First-principles data

Crystal	Symmetry	System	Theory	Remark	Highest phonon wavenumber at q = 0 (without LO–TO splitting) [cm⁻¹]	experimental value
AgCdSbO4	I-4	on the lattice of AgZnSbO4	DFT-r2SCAN	without LO-TO splitting	748	-
CuAu-ordered CuAlSe2	P-4m2	+1.6% uniaxial strain along [110]	r2SCAN+D3(BJ)	without LO-TO splitting	378	-
AuCuIn2O4	P-6m2	at 4 GPa	PET-OMAD-S (machine-learned potential)	without LO-TO splitting	712	-
K2VBr3F	Immm	-	DFT-PBEsol	not the ground state; without LO-TO splitting	389	-
PbCl2	P21/m	+1.5% biaxial strain in the (100) plane	AM05	without LO-TO splitting	188	-
V2B3	Cmcm	-	MACE-MPA-0 (machine-learned potential)	without LO-TO splitting	910	-
ordered Mg0.25Zn0.75S	P3m1	on the lattice of MgCd3S4	DFT (LDA)	without LO-TO splitting	312	-
Mg2TeO5	Cmcm	-	DFT-PBEsol	without LO-TO splitting	818	-
K2RbErI6	R3	-	SevenNet-l3i5 (machine-learned potential)	without LO-TO splitting	112	-
Ga2Al5As5Sb2	R3m	-	DFT-r2SCAN	without LO-TO splitting	380	-
4H-Ge	P63/mmc	-	SG4	without LO-TO splitting	285	Ge (diamond, Fd-3m): highest zone-centre phonon 300.6 cm⁻¹ (Raman)
Mn3Pt2	P4/mmm	-2% uniaxial strain along [100]	DFT-r2SCAN	not the ground state; doubtful; without LO-TO splitting	262	-
Cd2SnS2Te	P3m1	-	DFT-PBEsol	without LO-TO splitting	225	-
Rb2Cd2F4BrCl	I4mm	at 0.5 GPa	DFT-PBEsol	without LO-TO splitting	419	-
PbGaAlS4	P4/nbm	-	DFT-r2SCAN	without LO-TO splitting	480	-
CdHgZn2S4	P-42m	+5.4% shear strain between [110] and [001]	SOGGA	without LO-TO splitting	307	-
InGaAl2N4	R-3m	at 20 GPa	DFT-PBEsol	without LO-TO splitting	787	-
Pb5Se3Te2	Immm	at 2 GPa	MACE-MPA-0 (machine-learned potential)	without LO-TO splitting	166	-
Co2ZrGe2	I4/mmm	-	DFT-PBEsol	without LO-TO splitting	337	-
Ba2CuAu	P63/mmc	-0.75% uniaxial strain along [1-100]	DFT-r2SCAN	without LO-TO splitting	137	-
Sc3GeSe2	Immm	+3% uniaxial strain along [100], other dimensions held	HSE12	without LO-TO splitting	263	-
Nb2Ta	C2/m	-	MACE-MPA-0 (machine-learned potential)	without LO-TO splitting	180	-
Ca3Ta2O8	R-3m	-	DFT-r2SCAN	without LO-TO splitting	923	-
SnS2	R-3m	-	PET-MAD-S 1.6+D3(BJ) (machine-learned potential)	without LO-TO splitting	371	SnS2 (P-3m1): highest zone-centre phonon 339 cm⁻¹ (single crystal, room-temperature far-infrared reflectivity)